CoAs (Pnma): calculated and measured properties

Bulk modulus. Calculations give 154.7 GPa with SevenNet-l3i5 (machine-learned potential), 180 GPa with GGA-PBEsol and 162 GPa with r²SCAN. Experiment gives 123 GPa (MnP-type orthorhombic, high-pressure diffraction).

Density. Calculations give 8.637 g/cm³ with GGA-PBEsol, 8.245 g/cm³ with GGA-PBE, 8.5 g/cm³ with r2SCAN+rVV10 and 8.42 g/cm³ with r²SCAN. Experiment gives 8.22 g/cm³ (300 K) and 8.28 g/cm³ (modderite).

Debye temperature. Calculations give 455.7 K with GGA-PBEsol, 448 K with r²SCAN and 345.3 K with SevenNet-l3i5 (machine-learned potential). In the lab it is 397 K (orthorhombic MnP-type, single crystal, calorimetric, heat capacity).